{"formula": "GeS", "case": "sheet", "xc": "CHGNet 0.3.0 (machine-learned potential)", "remark": "doubtful: it relaxed to a cell whose proportions differ from the given one's by over 8%", "mean in-plane Young's modulus of the sheet [N/m]": 10.25}
{"formula": "monoclinic B4CoFe2Pt", "sg": "Pm", "xc": "PBEsol", "formation energy [eV/atom]": -0.31}
{"formula": "CaAl2Pb2", "sg": "P-3m1", "xc": "optB88-vdW", "density of states within about 0.2 eV of the Fermi level [states/eV per atom]": 0.182}
{"formula": "hexagonal MoN", "sg": "P6_3/mmc", "case": "+1.6% equibiaxial strain in (0001), other strain components zero", "xc": "LDA", "density of states within about 0.2 eV of the Fermi level [states/eV per atom]": 0.400}
{"formula": "hexagonal AsCd2I", "sg": "P-6m2", "case": "P = 2 GPa", "xc": "PBEsol", "density of states within about 0.2 eV of the Fermi level [states/eV per atom]": 0.250, "mean Fermi velocity [10⁵ m/s]": 5.453}
{"formula": "A-type O3Y2", "xc": "CHGNet 0.3.0 (machine-learned potential)", "volume [Å³/atom]": 13.9, "observed": "O3Y2 (Ia-3): volume = 14.87 Å³/atom (diffraction)"}
{"formula": "orthorhombic AgAu3Sn4", "sg": "Pmma", "xc": "PBEsol", "density of states within about 0.4 eV of the Fermi level [states/eV per atom]": 0.369}
{"formula": "tetragonal As2In3P", "sg": "I-4m2", "xc": "HSE06", "calculated smallest direct gap [eV]": 0.468, "observed": "As2In3P (alloy, F-43m): band gap = 0.7 eV (0 K, transmission edge and photoluminescence)"}